Simulation summary

| Compound | Symmetry | Case | Method | Result | observed |
|---|---|---|---|---|---|
| MnY₂Zn₃ | #123 | - | HISS | calculated energy band gap 0.0 eV | - |
| As₄Cd₄CsK₂Rb | #12 | - | DFT (PBEsol) | calculated energy band gap 0.0 eV | - |
| AsCl₆MgTl | #149 | cell parameters taken from MgTlSbCl₆ | HSE06 hybrid DFT | nearest-neighbor distance averaged over all atoms 2.622 Å; mean As-site bond distance (CN = 6) 2.527 Å | - |
| tetragonal perovskite O₃PbTi | - | +2% axial strain in the [100] direction | PET-OMAD-S (machine-learned potential) | average volume per atom 13 Å^3/atom | unstrained O3PbTi (P4mm): volume = 12.62 Å³/atom (298 K, diffraction) |
| C₂HfTiW | #160 | - | DFT (PBEsol) | bulk modulus B0 241 GPa | - |
| InSbSe₃ | #36 | +3% axial strain in the [100] direction | rVV10 | strain-induced change in total energy 4.195 meV/atom; σ_uniaxial (tensile > 0) 1.559 GPa | - |
| Hf₂In₂N | #166 | P = 12 GPa | MS-B86bl | DOS within ~0.2 eV of EF 0.352 states/eV per atom | - |
| CaGa₂Ni | #63 | cell parameters taken from CaZnGa₂ | DFT (PBEsol) | electron-phonon coupling constant λ 0.572; electronic mean free path at T = 300 K 4.742 nm | - |